Calculated properties

DFT (r2SCAN) predicts that Ni₃BeSi₄ (R3m, #160) has a cell volume per atom of 12 Å³/atom.
DFT (PBE) gives K2Te (Fm-3m) a cell volume per atom of 46 Å³/atom. Experimentally, K2Te (Fm-3m) has a volume of 45.15 Å³/atom (diffraction).
DFT (r2SCAN) predicts that CrIr3ZnGa (P4/nmm) has a cell volume per atom of 14 Å³/atom.
r2SCAN+U predicts that RaBaFe₄O₈ (P4̄, #81) has a cell volume per atom of 18 Å³/atom.
HSEsol predicts that NaAcS₂ (I4₁/amd, #141) has a cell volume per atom of 27 Å³/atom.
r2SCAN+rVV10 predicts that KTl₂MnCl₅ (P4/mmm, #123) has a cell volume per atom of 29 Å³/atom.
DFT (r2SCAN) predicts that HoCo₃B₂ (P6/mmm, #191) has a cell volume per atom of 11 Å³/atom. As measured, it has a volume of 10.99 Å³/atom (diffraction).
DFT (r2SCAN) predicts that monoclinic LiVO₃ has a cell volume per atom of 12 Å³/atom.
DFT (r2SCAN) gives LiBO2 (Cmc21) a cell volume per atom of 7 Å³/atom. Experiment gives LiBO2 (P21/c) a volume of 9.26 Å³/atom (diffraction).
DFT (r2SCAN) gives natrite (Na₂CO₃) (treated as non-magnetic) a cell volume per atom of 11 Å³/atom. Experiment gives Na2CO3 (C2/m) a volume of 11.52 Å³/atom (diffraction).
r2SCAN0 predicts that low-cristobalite AlPO₄ has a cell volume per atom of 15 Å³/atom. Experimentally, AlPO4 (P3121) has a volume of 12.89 Å³/atom (diffraction).
rev-vdW-DF2 predicts that GeAsF₇ (R3m, #160) has a cell volume per atom of 18 Å³/atom.
DFT (r2SCAN) predicts that MnCuZn (P-3m1) has a cell volume per atom of 13 Å³/atom.
optB86b-vdW gives AgTiTe₂ (P3̄m1, #164) a cell volume per atom of 24 Å³/atom.
HSE06+D3 predicts that LaHfO2N (P212121) has a cell volume per atom of 14 Å³/atom.
r2SCAN+rVV10 predicts that Au₂ReCl₆ (P2₁/m, #11) has a cell volume per atom of 26 Å³/atom.
DFT (r2SCAN) predicts that Cs₂AgH₃ (P2₁/c, #14) has a cell volume per atom of 27 Å³/atom.
r2SCAN+rVV10 gives CsSrBr₂Cl (P4₂/mcm, #132) a cell volume per atom of 38 Å³/atom.
r2SCAN+rVV10 predicts that AgGa₅Te₈ (P4̄2m, #111) has a cell volume per atom of 31 Å³/atom.
DFT (r2SCAN) predicts that RbSiF₅ (R32, #155) has a cell volume per atom of 17 Å³/atom.
hybrid DFT (HSE06) predicts that B2 NaF has a cell volume per atom of 11 Å³/atom. In the lab, NaF (Fm-3m) shows a volume of 12.49 Å³/atom (341 K, diffraction).
r2SCAN+rVV10 predicts that Hg₃Tc₂O₈ (P1̄, #2) has a cell volume per atom of 18 Å³/atom.
DFT (r2SCAN) gives LiN (Pmmm, #47) a cell volume per atom of 9 Å³/atom.
DFT (PBEsol) gives Ti2FeRuB2 (Pmn21) a cell volume per atom of 11 Å³/atom.
hybrid DFT (HSE06) gives TlMo₃S₃ (P6₃/m, #176) a cell volume per atom of 22 Å³/atom.
r2SCAN+U gives Cs₃Mo₂F₉ (P6₃/mmc, #194) a cell volume per atom of 21 Å³/atom.
DFT (PBE) predicts that HfTi₂N₃Br₃ (Pmmn, #59) has a cell volume per atom of 22 Å³/atom.
DFT (PBE) predicts that GdScN₂ (R3̄m, #166) has a cell volume per atom of 13 Å³/atom.
r2SCAN+U predicts that K₂Ti₂F₉ (P1, #1) has a cell volume per atom of 16 Å³/atom.
r2SCAN+rVV10 predicts that Ag₂HfTe₃ (C2/m, #12) has a cell volume per atom of 28 Å³/atom.
DFT (PBE) predicts that CoCrS₂ (R3̄m, #166) has a cell volume per atom of 14 Å³/atom.
DFT (PBE) gives SmLuO₃ (Pnma, #62) a cell volume per atom of 14 Å³/atom.